Simulation summary

[HSE] scandium digermanide (ScGe₂) (Cmcm), +2% (001) biaxial strain: electronic density of states near the Fermi level (within about 0.2 eV) = 0.381 states/eV per atom, strain-induced change in total energy = 7.284 meV atom⁻¹, avg. in-plane stress (+ = tension) = 3.073 GPa
[r²SCAN] Ta₂MoCB₂ (Pm): mean atomic volume = 11.6 Å³ per atom
[LDA] Pt₂Si₂S₅O (Cm) (remark: doubtful: it includes the strain energy of another functional's geometry): formation enthalpy = -0.85 eV per atom
[HSE] ZrAl₂Ga (P4/mmm), at the lattice parameters of ZrZn₂Ga: computed energy gap = 0.00 eV
[PET-OMAD-S (machine-learned potential)] Cs₂ZrCl₄Br₂ (C2/m): formation enthalpy = -1.97 eV per atom
[PBEsol+D3] Zn4InGaO7 (P63/mmc): computed E_g (direct) = 1.144 eV
[vdW-DF3-opt2] titanium disulfide (TiS₂) (P4₂/mnm), 6 GPa: lowest Γ-point phonon frequency excluding acoustic modes (imaginary reported as negative) = -40.83 cm-1
[HSEsol] Sr2Ni2In3Sn3 (C2): computed energy gap = 0.00 eV
[optB86b-vdW] AlB₅N₆ (P3m1), +1.5% (0001) biaxial strain: computed E_g (direct) = 5.111 eV
[GGA-PBEsol] NaIrSe2 (R3m): formation enthalpy = -0.57 eV per atom
[r²SCAN] Ti₃TaGe₂ (P2/m): computed energy gap = 0.00 eV
[GFN1-xTB (tight binding)] ordered Ge₀.₅Si₂.₅C (Amm2), 3 GPa (remark: without LO-TO splitting): highest Γ-point phonon frequency = 542 cm-1
[PET-OMat-S (machine-learned potential)] beta-diniobium nitride (P3̄1m): lowest Γ-point phonon frequency excluding acoustic modes (imaginary reported as negative) = 134.2 cm-1
[WC] Cs₃AuBr₂ (I4/mmm), at the lattice parameters of Cs₃AuI₂: computed E_g (direct) = 2.974 eV
[GGA-PBEsol] CaInGa₂ (Cmcm) (remark: without LO-TO splitting): highest Γ-point phonon frequency = 189 cm-1
[r2SCAN+D3(BJ)-ATM] Ca₂MgN₂ (C2/m), +1% (001) biaxial strain: mean atomic volume = 17.3 Å³ per atom
[GGA-PBEsol] Be2TeO (P-4m2) (remark: doubtful: the cell and its end members may not have kept one structure): enthalpy of mixing ΔH_mix from the F4̄3m end members BeTe and BeO = 664.9 meV atom⁻¹
[HSE] ZnGa2Se4 (P-42m): cell length a = 5.474 angstrom, unit cell dimension c = 5.668 angstrom, D_calc = 5.091 g/cc, mean nearest-neighbour distance = 2.438 angstrom; vs measured: ZnGa2Se4 (defect chalcopyrite, I-4): density = 5.21 g/cm³ (structure type marked uncertain)
[LDA] diyttrium carbide (Y₂C) (P6₃/mmc) (remark: doubtful: it includes the strain energy of another functional's geometry): total-energy difference E − E_R3̄m = 33.12 meV atom⁻¹
[MACE-MPA-0 (machine-learned potential)] KO₂Cl (C2/c): lowest Γ-point phonon frequency excluding acoustic modes (imaginary reported as negative) = 47.53 cm-1
[GGA-PBEsol] Y₂Pt₃RhAl₂ (P3m1): elastic constant C33 = 188.0 GPa, elastic constant C44 = 54.39 GPa, Poisson's ratio (Voigt–Reuss–Hill average) = 0.341, longitudinal sound velocity v_l (polycrystalline) = 4.400 km/s, S-wave velocity of the polycrystalline material = 2.163 km/s, Θ_D (elastic) = 275.7 K
[GGA-PBEsol] Be₂Cd₂Se₃S (Cm): B_0 = 66 GPa
[r²SCAN] CsAcF4 (P4/mmm), +3% uniaxial strain along [001]: strain averaged over the two transverse directions = -0.598 %
[r²SCAN] MgZn5S3Se3 (P3m1), -1.2% biaxial strain in the (0001) plane: strain-induced change in total energy = 2.687 meV atom⁻¹, avg. in-plane stress (+ = tension) = -1.683 GPa
[PET-OMat-S (machine-learned potential)] MoSi2-type Zr₂Pd (I4/mmm): mean atomic volume = 20.1 Å³ per atom; vs measured: volume = 19.87 Å³/atom (diffraction)
[HSE] GaAlPSb (R3m) (remark: doubtful: it includes the strain energy of another functional's geometry): formation enthalpy = -0.38 eV per atom
[HSE] K₃ClBr₂ (P3̄m1): formation enthalpy = -1.98 eV per atom
[GGA-PBEsol] Nb₃Mo₅ (Amm2): electronic density of states near the Fermi level (within about 0.2 eV) = 0.559 states/eV per atom, shear modulus (VRH average) = 98.10 GPa, aggregate Young's modulus Y (VRH) = 259.4 GPa, Poisson's ratio (Voigt–Reuss–Hill average) = 0.322, longitudinal sound velocity v_l (polycrystalline) = 6.170 km/s, S-wave velocity of the polycrystalline material = 3.163 km/s
[HSE] Ta₅V (P4/mmm): mean atomic volume = 17.4 Å³ per atom
[LDA] NbWSi (Fmmm) (remark: doubtful: it includes the strain energy of another functional's geometry): formation enthalpy = -0.39 eV per atom
[r2SCANh] GaB₂P₃ (P3m1): computed E_g (direct) = 2.099 eV
[DD-r2SCANH+SOC] ScGe₂TaO₈ (I4̄m2): computed energy gap = 6.46 eV